First-principles data

Calculations on C10H20MgO12 (P-1) (at 1 GPa) with DD-r²SCANH yield a computed smallest direct gap of 6.107 eV.
With HSE06 hybrid DFT, we obtain for CaCoF5 (C2/m, #12) (-1% biaxial strain parallel to (001)) a computed smallest direct gap of 4.497 eV, a largest spin moment on one atom of 3.301 μB, an energy relative to the unstrained cell of 2.502 meV/atom and a mean in-plane stress, positive in tension of -2.322 GPa.
Calculations on LiAgPb2Te2F2 (P-4m2, #115) with HSE06 hybrid DFT yield a computed smallest direct gap of 1.956 eV.
With GW (G₀W₀@HSE06), we obtain for CaAg2S2 (P-3m1, #164) a computed smallest direct gap of 2.116 eV and a median energy of the optical transitions of 6.702 eV.
With HSE06 hybrid DFT, we obtain for LiLa2NbO6 (P2_1/c, #14) (-2.4% biaxial strain parallel to (001)) a computed smallest direct gap of 5.278 eV, an energy relative to the unstrained cell of 8.241 meV/atom and a mean in-plane stress, positive in tension of -4.191 GPa.
Calculations on alpha-YSF (P4/nmm) with r2SCAN meta-GGA yield a computed smallest direct gap of 1.779 eV.
Calculations on ZnAl2GeO6 (R3, #146) with r2SCAN meta-GGA yield a computed smallest direct gap of 4.327 eV.
Calculations on AgCN (silver cyanide) (R3m, #160) (-1% biaxial strain parallel to (11-20)) with HSE06+D3 yield a computed smallest direct gap of 5.130 eV, a hole mass (harmonic mean over directions) of 1.505 m_e, an energy relative to the unstrained cell of 2.608 meV/atom and a mean in-plane stress, positive in tension of -2.004 GPa.
With r²SCAN+rVV10, we obtain for BiTaO4 (bismuth tantalate) (P2/c, #13) (constrained to the InTaO4 lattice) a computed smallest direct gap of 2.811 eV. In the lab, unstrained BiTaO4 (P-1) shows a band gap of 2.77 eV (powder, UV-visible diffuse reflectance).
Calculations on KNaBeGeBr6 (R3, #146) with revM06 yield a computed smallest direct gap of 6.217 eV.
With TASK, we obtain for Ca2ScAgTe4 (P2/m, #10) a computed smallest direct gap of 1.191 eV.
With QSGW, we obtain for CaPbTe2 (P4/mmm, #123) a computed smallest direct gap of 1.605 eV.